vdW-DF2 predicts that Ta2CrMn3 [R-3m] has a magnetic moment per atom of 0.47 μ_B/atom.

PET-MAD-S 1.6 (machine-learned potential) predicts that AgSeF6 [Fm-3m] has a formation energy per atom of -1.54 eV atom⁻¹.

HSE06 predicts that L12 Ni3Pd has a magnetic moment per atom of 0.72 μ_B/atom. Experiment gives Ni0.75Pd0.25 (alloy, Fm-3m) a saturation moment per atom of 0.59 μB.

PBEsol gives NiInAs [P4/nmm] a formation energy per atom of -0.13 eV atom⁻¹.

optPBE-vdW gives YZnP [P-6m2] a lowest zone-center optical phonon frequency (negative if imaginary) of -27.22 cm-1.

r2SCAN gives Hg3Se2Te [Imm2] a V/N of 31.5 Å^3/atom.

r2SCAN+D3(BJ) predicts that ordered W0.5Mo0.5Se2 [Cm] (at 2 GPa) has a lowest zone-center optical phonon frequency (negative if imaginary) of 105.0 cm-1.

MACE-MPA-0+D3(BJ) (machine-learned potential) predicts that MgIn2SnAs4 [I-42m] has a lowest zone-center optical phonon frequency (negative if imaginary) of 47.78 cm-1.

r2SCAN predicts that nickel trialuminide [C2/m] (+2% uniaxial strain along [100]) has a lowest zone-center optical phonon frequency (negative if imaginary) of 93.14 cm-1.

optB88-vdW predicts that La4Ag3Zn [P4/mmm] has a DOS within ~0.2 eV of EF of 1.071 states/eV per atom.

PBEsol predicts that In3Ga2P2As3 [C2] has a computed band gap Eg of 0.29 eV.

MACE-MPA-0 (machine-learned potential) gives ordered Ta1.5Nb0.5Ni [Fmm2] an incompressibility of 225 GPa.

r2SCAN0 gives SrCaAgAs [F-43m] (on the lattice of SrCaAgSb) a computed minimum vertical band gap of 0.772 eV.

r2SCAN gives aluminium sulfide [Imm2] a V/N of 21.8 Å^3/atom.

r2SCAN predicts that Zr6RhSn [Pm-3] has a crystal density of 7.576 g cm⁻³, an average nearest-neighbour interatomic distance of 2.770 angstrom, a unit-cell parameter a of 5.524 angstrom and a mean bond length between the Rh site and its 12 nearest neighbours of 3.066 angstrom.

r2SCAN predicts that Gd3ScC [Pm-3m] has an elastic stiffness constant C44 of 28.51 GPa, a highest spin magnetic moment among all atomic sites of 7.189 μ_B, a νH of 0.283, a vL (polycrystal) of 3.966 km s⁻¹, a speed of sound (shear waves, polycrystal) of 2.180 km s⁻¹ and a Debye temperature derived from elastic moduli of 244.1 K.